Computed values

1. 3C-aluminum nitride, zirconium-for-aluminum substitution, substituted fraction x = 1/27: CAM-B3LYP theoretical widest gap in the density of states around E_F 6.086 eV, theoretical highest occupied to lowest unoccupied eigenvalue gap 0.000 eV [experiment: undoped AlN (zinc blende, F-43m): band gap 5.34 eV (indirect)]
2. SrN6 (space group Fddd), neutral O interstitial, 56-atom cell: HSE06 theoretical widest gap in the density of states around E_F 3.842 eV, theoretical highest occupied to lowest unoccupied eigenvalue gap 3.842 eV
3. GdTaO4 (space group P2/c), Cr substituting for Ta, 1 in 4: DD-r²SCANH (remark: doubtful) theoretical widest gap in the density of states around E_F 2.887 eV
4. KAlSiO4 (space group I-4), Pb substituting for Al, 1 in 4: mBEEF theoretical widest gap in the density of states around E_F 3.421 eV, theoretical highest occupied to lowest unoccupied eigenvalue gap 0.581 eV
5. Y2ZnGeN4 (space group Pm): HSE06 theoretical widest gap in the density of states around E_F 1.796 eV, theoretical highest occupied to lowest unoccupied eigenvalue gap 1.796 eV
6. SrCu2GeSe4 (space group Ama2), gallium-for-germanium substitution, substituted fraction x = 1/4: r²SCAN theoretical widest gap in the density of states around E_F 1.026 eV, theoretical highest occupied to lowest unoccupied eigenvalue gap 0.000 eV
7. FrLuS2 (space group P63/mmc), Gd substituting for Lu, 1 in 8: HSE06 theoretical widest gap in the density of states around E_F 2.826 eV, theoretical highest occupied to lowest unoccupied eigenvalue gap 2.826 eV, total magnetization of the cell 7 μB, largest single-site spin moment (m_max) 7.010 μB
8. wurtzite-stannite MgCu2SiSe4, rhenium-for-silicon substitution, substituted fraction x = 1/4: r²SCAN0 theoretical widest gap in the density of states around E_F 2.076 eV, theoretical highest occupied to lowest unoccupied eigenvalue gap 2.076 eV, total magnetization of the cell 1 μB, largest single-site spin moment (m_max) 0.640 μB
9. ordered Cd0.25Zn0.75Se (space group Cm), neutral zinc-on-cadmium antisite defect, supercell size: 32 atoms: N12-SX theoretical widest gap in the density of states around E_F 2.148 eV, theoretical highest occupied to lowest unoccupied eigenvalue gap 2.148 eV [experiment: Cd0.25Zn0.75Se (alloy, F-43m): band gap 2.46 eV (film, 15 K, photoluminescence)]
10. wurtz-stannite AgCd2GaSe4 (space group Pmn21), neutral vacant silver site, supercell size: 32 atoms: HSE06 theoretical widest gap in the density of states around E_F 1.655 eV, theoretical highest occupied to lowest unoccupied eigenvalue gap 0.000 eV [experiment: undoped AgCd2GaSe4 (Pmn21): band gap 1.7 eV (293 K, optical absorption edge)]
11. Cd7HgS7Se (space group Cm), neutral vacant cadmium site (site 2 of 5), supercell size: 32 atoms: r²SCAN (remark: doubtful: the moment doesn't fit the electron count, so bands are partly filled on this k-mesh) theoretical widest gap in the density of states around E_F 1.190 eV, theoretical highest occupied to lowest unoccupied eigenvalue gap 0.000 eV
12. CsAlSe2 (space group Ama2), lead-for-aluminum substitution, substituted fraction x = 1/8: WC theoretical widest gap in the density of states around E_F 2.178 eV, theoretical highest occupied to lowest unoccupied eigenvalue gap 0.242 eV